Simulation summary

rhombohedral Ge3Bi2Te6 (R-3m); DFT (LDA); theoretical smallest valence-to-conduction band gap at the same k-point: 0.660 eV; vs measured: band gap 0.24 eV (0 K)
Mg3SnSeTe3 (R3m); r2SCAN0+SOC; theoretical smallest valence-to-conduction band gap at the same k-point: 2.231 eV
rhombohedral RbClF6 (R-3m); DD-RSH-CAM; theoretical smallest valence-to-conduction band gap at the same k-point: 7.411 eV
orthorhombic Ba2HgS3 (Pnma); HISS; theoretical smallest valence-to-conduction band gap at the same k-point: 2.706 eV
ZrMoWO8 (Cm), +1.5% uniaxial strain along [010]; DFT-PBEsol; theoretical smallest valence-to-conduction band gap at the same k-point: 2.811 eV
tetragonal Cs2AgBr7 (I4/mmm), using the Rb2AgBr7 cell parameters; LAK; theoretical smallest valence-to-conduction band gap at the same k-point: 0.668 eV
cubic LiNbIrAl (F-43m); DFT-HSE06; theoretical smallest valence-to-conduction band gap at the same k-point: 1.561 eV; reciprocal of the direction-averaged inverse hole effective mass: 0.257 m₀
WS2 (P-6m2), at 2 GPa; HSE06+D3; theoretical smallest valence-to-conduction band gap at the same k-point: 2.408 eV; vs measured: WS2 (P63/mmc): smallest direct gap 1.97 eV (roughly, as the A exciton's energy, at an unstated temperature, by spectroscopic ellipsometry, on exfoliated multilayer flakes)
monoclinic Bi3GaS3Te3 (Pm); evGW0@r2SCAN; theoretical smallest valence-to-conduction band gap at the same k-point: 1.289 eV; optical transition energy (median): 3.628 eV
monoclinic Ge6SSe4Te (Cm), at 1.5 GPa; GLLB-SC; theoretical smallest valence-to-conduction band gap at the same k-point: 0.520 eV
tetragonal In2GaP3 (P-4m2); DFT-HSE06; theoretical smallest valence-to-conduction band gap at the same k-point: 1.587 eV
Hg2TeS (P1), +3.6% uniaxial strain along [100]; evGW0@r2SCAN; theoretical smallest valence-to-conduction band gap at the same k-point: 1.584 eV
monoclinic BaSrGeS4 (P21/m), uniaxial [100] strain of -1.6%; LAK; theoretical smallest valence-to-conduction band gap at the same k-point: 3.374 eV
monoclinic Sn2Ge5Se3Te4 (Cm), (100) biaxial strain, ε = +2%; vdW-DF-cx; theoretical smallest valence-to-conduction band gap at the same k-point: 0.225 eV
monoclinic C5H8Se3 (C2/c); HSE06+D3; theoretical smallest valence-to-conduction band gap at the same k-point: 2.733 eV; reciprocal of the direction-averaged inverse hole effective mass: 2.310 m₀
Mn6Te5S (R3), -0.8% uniaxial strain along [11-20]; DFT-HSE06; theoretical smallest valence-to-conduction band gap at the same k-point: 1.647 eV; largest atomic spin magnetic moment: 4.543 μ_B; strain energy: 0.319 meV per atom; applied uniaxial stress (σ > 0 for tension): -0.538 GPa
orthorhombic Ge3SeTe2 (Pmmn), (100) biaxial strain, ε = +2%; DFT-HSE06; theoretical smallest valence-to-conduction band gap at the same k-point: 0.872 eV; strain energy: 3.276 meV per atom; average of the two in-plane principal stresses (tension taken as positive): 1.059 GPa
MgCdSe2 (R3m); DFT-r2SCAN; theoretical smallest valence-to-conduction band gap at the same k-point: 1.712 eV
tetragonal Na2SrSiSe4 (I-42m); MVS; theoretical smallest valence-to-conduction band gap at the same k-point: 3.159 eV
trigonal CaSnTeO6 (P312), under uniaxial strain of +3% in the [1-100] direction, other dimensions fixed; DFT-r2SCAN; theoretical smallest valence-to-conduction band gap at the same k-point: 3.416 eV
monoclinic C10H10F4N2Zn (P21/c); rVV10; theoretical smallest valence-to-conduction band gap at the same k-point: 2.702 eV
LaZrNbO6 (P-31c), on the lattice of LaTiNbO6; DD-PBE0; theoretical smallest valence-to-conduction band gap at the same k-point: 6.114 eV
AlGaN2 (P3m1), +1.2% uniaxial strain along [11-20]; DFT-HSE06; theoretical smallest valence-to-conduction band gap at the same k-point: 3.723 eV; reciprocal of the direction-averaged inverse hole effective mass: 0.676 m₀
monoclinic C5FeO5 (C2/c), at 1 GPa; TASK; theoretical smallest valence-to-conduction band gap at the same k-point: 4.423 eV
rhombohedral CaSnC2O6 (R-3), (0001) biaxial strain, ε = +3%; MGGAC; theoretical smallest valence-to-conduction band gap at the same k-point: 4.209 eV
CdGeO3 (R-3c); DFT-HSE06; theoretical smallest valence-to-conduction band gap at the same k-point: 2.870 eV; optical transition energy (median): 10.95 eV
triclinic C14H16Cl2N2O6 (P-1), (100) biaxial strain, ε = -1.2%; DD-r2SCANH; theoretical smallest valence-to-conduction band gap at the same k-point: 4.128 eV
Mg3SnSi2O8 (C2/m), +2% biaxial strain in the (100) plane, other dimensions held; DFT-HSE06; theoretical smallest valence-to-conduction band gap at the same k-point: 3.597 eV; strain energy: 7.304 meV per atom; average of the two in-plane principal stresses (tension taken as positive): 5.151 GPa
trigonal Ga3B3As4Sb2 (P3m1); DFT-HSE06; theoretical smallest valence-to-conduction band gap at the same k-point: 0.617 eV
tetragonal F (I4/m), at 8 GPa; HSE06+D3(BJ); theoretical smallest valence-to-conduction band gap at the same k-point: 5.886 eV
tetragonal ScPb2TaO6 (P4/mmm), using the ScPb2VO6 cell parameters; TPSS; theoretical smallest valence-to-conduction band gap at the same k-point: 1.769 eV
monoclinic Ta2Se5 (C2/c); EV93; theoretical smallest valence-to-conduction band gap at the same k-point: 0.270 eV